With vdW-DF3-opt2, we obtain for LTB (Li₂B₄O₇) in I4₁cd an energy of formation of -2.56 eV per atom. When it is measured, the formation enthalpy is -804 kcal/mol, or -2.68 eV/atom (298 K). Calculations on Mn₂Al₃Si₃O₁₁(OH)₃ in P2₁/m with LDA yield an energy of formation of -2.61 eV per atom. Calculations on GdIr2 in Fd-3m with PBE yield an energy of formation of -0.78 eV per atom. Experimentally, it has a formation enthalpy of -210 kJ/mol (powder, direct synthesis calorimetry). Calculations on Ni₂NbAl in Fm-3m with B3LYP yield an energy of formation of -0.50 eV per atom. Calculations on chalcopyrite ZnGeP2 in I-42d with B3LYP yield an energy of formation of -0.30 eV per atom. Experiment gives it a formation enthalpy of -96.7 kJ/mol. Calculations on HoAu₃ in Pmmn with B3LYP yield an energy of formation of -0.80 eV per atom. Calculations on CsDyZnTe₃ in Cmcm with vdW-DF2 yield an energy of formation of -1.15 eV per atom. With revPBE, we obtain for KTP-type thallium titanyl phosphate an energy of formation of -2.22 eV per atom. Calculations on Sc5Si3 in P63/mcm with r2SCAN+D3 yield an energy of formation of -0.84 eV per atom. Measurements on Sc5Si3 (P63/mcm) find a formation enthalpy of -719.1 kJ/mol (solute-solvent drop calorimetry at 1473 K). With optB88-vdW, we obtain for FeGe(OH)₆ in P1 an energy of formation of -1.21 eV per atom. Calculations on Zn3As2 in P42/nmc with r2SCAN+D3 yield an energy of formation of -0.20 eV per atom. Experiment gives it a formation enthalpy of -0.282 eV/atom. With revTPSS, we obtain for B20 manganese monosilicide in P2₁3 an energy of formation of -0.60 eV per atom. When MnSi (P213) is measured, the formation enthalpy is -60.7 kJ/mol (298 K). With HSE06+D3, we obtain for HoRh in Pm-3m an energy of formation of -1.14 eV per atom. Experimentally, it has a formation enthalpy of -174 kJ/mol (298 K, high temperature calorimetry). With PBE, we obtain for KYbSiS₄ in P2₁ an energy of formation of -1.26 eV per atom. Calculations on Al₂SiO₄(OH)₂ in Pnma with B3LYP yield an energy of formation of -2.61 eV per atom. With r2SCAN+D4, we obtain for CsInTe₂ in C2/c an energy of formation of -0.92 eV per atom. Calculations on Tl2Te3 in Cc with LAK yield an energy of formation of -0.23 eV per atom. Experimentally, Tl2Te3 (C2/c) has a formation enthalpy of -90.2 kJ/mol (at 298 K, by electromotive force measurements). Calculations on A15 Zr3Au in Pm-3n with HSE06 yield an energy of formation of -0.34 eV per atom. With MS2, we obtain for rocksalt sodium hydride an energy of formation of -0.30 eV per atom. As measured, NaH (Fm-3m) has a formation enthalpy of -56 kJ/mol (298 K, calorimetry). With r2SCANh, we obtain for HgSb4S8 in C2/c an energy of formation of -0.28 eV per atom. With HSE06+D3, we obtain for FeB-type YPt in Pnma an energy of formation of -1.35 eV per atom. Measurements on it find a formation enthalpy of -208 kJ/mol (powder, direct synthesis calorimetry at 1473 K). With revTPSS, we obtain for sodium chlorate (NaClO₃) in P2₁3 an energy of formation of -0.60 eV per atom. When it is measured, the formation enthalpy is -84.8 kcal/mol, or -0.735 eV/atom. With revPBE+D3, we obtain for CaMn₂O₄ in Pbcm an energy of formation of -2.11 eV per atom. Calculations on MnPd in Pm-3m with PET-OMATPES (a learned potential that was trained on r2SCAN), at its own relaxed structure and not DFT's (remark: in space group P4/mmm) yield an energy of formation of -0.54 eV per atom. Calculations on rocksalt thorium mononitride in Fm-3m with PBE yield an energy of formation of -1.55 eV per atom. Measurements on it find a formation enthalpy of -389 kJ/mol (NaCl type). With r2SCAN, we obtain for chalcopyrite silver aluminium sulfide an energy of formation of -0.91 eV per atom. With MACE-MPA-0 (a learned potential that was trained on PBE), at its own relaxed structure and not DFT's, we obtain for half-Heusler TiPtSn an energy of formation of -0.84 eV per atom. With HSE06+D3, we obtain for CrB-type ZrNi an energy of formation of -0.47 eV per atom. In experiments on it, the formation enthalpy is -101 kJ/mol (give or take 0.016, by direct synthesis calorimetry). With r2SCAN+D4, we obtain for CsCl-type TmCd in Pm-3m an energy of formation of -0.36 eV per atom. Calculations on thallium cadmium sulfate (Tl₂Cd₂(SO₄)₃) in P2₁3 with r2SCANh yield an energy of formation of -1.50 eV per atom. With RPBE, we obtain for TlInP₂Se₆ in P-1 (remark: it relaxed far from the starting structure) an energy of formation of -0.28 eV per atom. Calculations on cementite (iron carbide) with PET-OMATPES (a learned potential that was trained on r2SCAN), at its own relaxed structure and not DFT's yield an energy of formation of 0.14 eV per atom. In the lab, it shows a formation enthalpy of 25.12 kJ/mol (α, 298 K).